| Crystal | Symmetry | Case | Theory | Remark | Result | experimental value |
|---|---|---|---|---|---|---|
| potassium bismuth sulfide (KBiS₂) | #164 | (101̄0) surface, slab thickness = 10.5 Å | optB86b-vdW | - | E_vac − E_VBM 5.05 eV | - |
| rocksalt zirconium mononitride | #225 | - | HSE06 hybrid DFT | doubtful: it includes the strain energy of another functional's geometry | E_form -1.85 eV/atom | formation enthalpy -365.3 kJ/mol (fcc metal lattice, 298 K) |
| WMo₃P₆As₂ | #8 | - | r2SCAN meta-GGA | - | average volume per atom 15.3 Å³ per atom | - |
| ZrIn₆ | #225 | - | WC | - | DOS within ~0.4 eV of EF 0.548 states/eV per atom | - |
| hafnia (HfO₂) | #137 | - | r2SCAN meta-GGA | - | theoretical maximum gap around the Fermi energy 5.265 eV; theoretical highest occupied to lowest unoccupied eigenvalue gap 5.265 eV | HfO2 (P21/c): band gap 5.9 eV |
| Hf₃ZrSe₇Te | #156 | Br_Se (site 5 of 7), substituted fraction x = 1/21 | MS0 | doubtful: it includes the strain energy of another functional's geometry | substitutional energy 0.10 eV | - |
| ZnCd₄Se₂S₃ | #5 | - | HSE06 hybrid DFT | - | theoretical energy band gap 1.98 eV | - |
| Na₂Pb₂S₃ | #12 | - | r2SCAN meta-GGA | doubtful | hole conductivity effective mass (directional harmonic mean) 0.467 m₀ | - |